Computed values

N12 run on LaY2Cu3O6 [#12] (remark: doubtful: it includes the strain energy of another functional's geometry) finished: formation energy per atom = -2.34 eV per atom
PBEsol run on Sn2Se5 [C2/m] finished: B_0 = 20 GPa
PBEsol run on CsRbAu2Cl2F4 [#8] finished: mean electronic dielectric constant ε_∞ = 2.671, zero-frequency electronic refractive index (directional average) = 1.634
vdW-DF-cx run on Au2P2TeSe3 [#1] finished: formation energy per atom = 0.09 eV per atom
LDA run on beta-tungsten silicide, uniaxial strain ∥ [1-100]: +1% (remark: without LO-TO splitting) finished: highest optical phonon frequency at Γ = 425 cm^-1; vs observed: WSi2 (I4/mmm): highest zone-centre phonon = 450 cm⁻¹ (film, Raman scattering)
GW (G0W0@r2SCAN) run on InAl3AsSb3 [#160] finished: theoretical direct gap E_g,dir = 0.571 eV
PET-OMAD-S (machine-learned potential) run on Cd2SnGeAs4 [#82] finished: ω_max(Γ) of the simulation cell = 247.7 cm^-1, CdSnAs2–CdGeAs2 mixing energy (I-42d endmembers as reference) = 2.427 meV atom⁻¹
r2SCAN run on MgLiCuSnS4 [I-4], +2% biaxial strain in the (001) plane finished: E(ε) − E(0) = 3.241 meV atom⁻¹, average in-plane stress (tensile positive) = 1.195 GPa
AM05 run on RbNa2P [#166], constrained to the RbNa2As lattice finished: theoretical direct gap E_g,dir = 0.164 eV
PBEsol run on Ti4AgSiN2 [#187] finished: B_0 = 175 GPa
HSE06 run on Ta2Al3Sn [#69] finished: minimum optical phonon frequency ω_min at the Γ point (imaginary modes negative) = 40.58 cm^-1
r2SCAN+D4 run on BaCaCO3F2 [#194] finished: hole eff. mass (directional harmonic avg.) = 1.326 m_0
HSE06 run on Pd3In [Pm-3m], -0.8% uniaxial strain along [110] finished: theoretical band gap = 0.00 eV
PBEsol run on Hf4AgC2S [#187] finished: average volume per atom = 15.4 A^3/atom
HISS+SOC run on Cs2ThSnS4 [#10] finished: theoretical band gap = 1.99 eV
PBEsol run on Sr2HfAlO6 [#225] finished: room-temperature resistivity = 33.8 μΩ cm
HSE06 run on Al3As2Bi [#44], constrained to the Al3As2Sb lattice finished: theoretical direct gap E_g,dir = 1.236 eV
PBEsol run on MgZn5Se4Te2 [P31m] finished: elastic modulus C33 = 104.2 GPa, elastic modulus C44 = 19.28 GPa, polycrystalline Poisson's ratio ν (Hill average) = 0.318, longitudinal sound speed in the polycrystalline material = 4.116 km/s, polycrystalline shear wave velocity = 2.128 km/s, θ_D from the mean sound velocity = 243.2 K
SevenNet-0 (machine-learned potential) run on ZrV2B2 [I4/mmm] finished: average volume per atom = 11.5 A^3/atom
r2SCAN run on CuHg2GaSeS3 [#1] finished: average volume per atom = 22.8 A^3/atom
r2SCAN run on MgScAu2 [#123] finished: mass density = 10.37 g/cc, mean distance to the closest neighbouring atom = 2.887 Å, lattice parameter a = 3.316 Å, c = 6.746 Å, minimum distance from Au to any other atom = 2.885 Å
MACE-MPA-0 (machine-learned potential) run on trigold nitride [#221] finished: average volume per atom = 20.2 A^3/atom
PBEsol run on Ca2O5I [#5] finished: formation energy per atom = -1.82 eV per atom
PBEsol run on ordered AlAs0.25Sb0.75 [#121] (remark: doubtful) finished: ε(0) = 13.1
WC run on LiLuSTe [P3m1] finished: average volume per atom = 25.0 A^3/atom
HSE06 run on MnGe2I6 [#12], constrained to the MgGe2I6 lattice finished: largest local spin magnetic moment μ_spin = 4.540 μ_B
rSCAN run on BaAuSi [#187] finished: near-Fermi-level density of states (DOS, window half-width ≈ 0.2 eV) = 0.732 states/eV per atom, mean Fermi velocity ⟨v_F⟩ = 4.155 10⁵ m/s
PBEsol run on Ti2MoAlC2 [P3m1] (remark: without LO-TO splitting) finished: highest optical phonon frequency at Γ = 686 cm^-1
HSE06+D3(BJ) run on Zr2SnPtSe8 [#156] finished: theoretical direct gap E_g,dir = 1.176 eV
r2SCAN run on AlBAs2 [P-4m2] finished: average volume per atom = 18.0 A^3/atom
PBEsol run on DyIrSi3 [#107], uniaxial strain ∥ [100]: -2% finished: magnetization M = 0.92 Bohr magnetons per atom
PET-MAD-S 1.6+D3(BJ) (machine-learned potential) run on Cs2PtF4Cl2 [I4/mmm] finished: B_0 = 19 GPa